mTASK run on RuAl2 (I4/mmm) (remark: doubtful: the gap is so narrow that the bands may be crossed or inverted) finished: calculated band gap = 0.10 eV [measured: RuAl2 (Fddd): band gap 0.3 eV (polycrystal, 95% dense, Arrhenius fit of resistivity above 500 K)]
MS2 run on h-boron nitride (P6_3/mmc), under biaxial strain of -3% in the (0001) plane finished: calculated band gap = 4.18 eV [measured: unstrained BN (hexagonal, P63/mmc): band gap 6.4 eV (approximate)]
DFT-HSE06 run on ordered Ga0.2Al0.8P0.8As0.2 (R3m) finished: calculated band gap = 2.08 eV
PBEsol+D3 run on Au3Bi4La3 (I-43d) finished: calculated band gap = 0.39 eV
TM run on C22H12N2O2S (P-1), at a pressure of 2 GPa finished: calculated band gap = 0.79 eV
DFT-HSE06 run on K3GaP2 (C2/c) finished: calculated band gap = 1.94 eV
DFT-r2SCAN run on CoIrSi4 (R-3m) finished: calculated band gap = 0.00 eV
EV93 run on InS6Y3 (Cmc2_1), in the unit cell of Bi3InS6 finished: calculated band gap = 2.65 eV